lanthanum cobalt oxide La4Co3O9 in #62 by r2SCAN+U => volume 13.8 Å³/atom
strontium silver oxide SrAgO2 in #123 by r2SCAN => volume 14.8 Å³/atom
potassium zinc fluoride K3Zn4F12 in #229 by r2SCAN => volume 13.3 Å³/atom
C11H17NO in #5 by r2SCAN+rVV10 => volume 8.2 Å³/atom
Si in Cmcm by r2SCAN => volume 23.3 Å³/atom; vs experimental value: Si (Fd-3m): volume 20.02 Å³/atom (298 K, diffraction)
Y2RhPt3In2 in P3m1 by r2SCAN => volume 20.0 Å³/atom
C17H14BrMnN2O4S in P-1 by r2SCAN+rVV10 => volume 10.9 Å³/atom
FePt2Zn in P4/mmm by r2SCAN => volume 14.0 Å³/atom
YPd7Sn2 in I4/mmm by r2SCAN => volume 18.4 Å³/atom
europium palladium antimonide EuPd2Sb2 in #129 by r2SCAN => volume 22.9 Å³/atom
cesium cerium copper fluoride Cs2CeCu3F12 in #166 by r2SCAN => volume 17.1 Å³/atom
Sn2SbCl7 in #15 by r2SCAN+rVV10 => volume 29.0 Å³/atom
Fr(H2SeO3)(HSeO3) in #1 by r2SCAN => volume 14.9 Å³/atom
Ti-Cr-Rh compound Ti2CrRh in #123 by r2SCAN => volume 14.4 Å³/atom
potassium sodium silver fluoride KNaAgF6 in #5 by r2SCAN => volume 17.2 Å³/atom
InSeF in C2/m by r2SCAN+rVV10 => volume 21.1 Å³/atom
nickel gallium telluride NiGa2Te4 in #1 by r2SCAN+rVV10 => volume 28.7 Å³/atom
Ba3TaAs4 in Pnma by r2SCAN+rVV10 => volume 31.2 Å³/atom
strontium phosphide SrP15 in #2 by r2SCAN+rVV10 => volume 21.2 Å³/atom
Cu2ZnSi in R3m by r2SCAN => volume 12.4 Å³/atom
KHgRhF6 in Imma by r2SCAN => volume 16.7 Å³/atom
Zr-Ti-Ni-Zn compound Zr2Ti5Ni2Zn in #127 by r2SCAN => volume 16.8 Å³/atom
Ca-Pt-Bi compound CaPt4Bi in #216 by r2SCAN => volume 18.8 Å³/atom
La2CoIn in P4/mmm by r2SCAN => volume 27.1 Å³/atom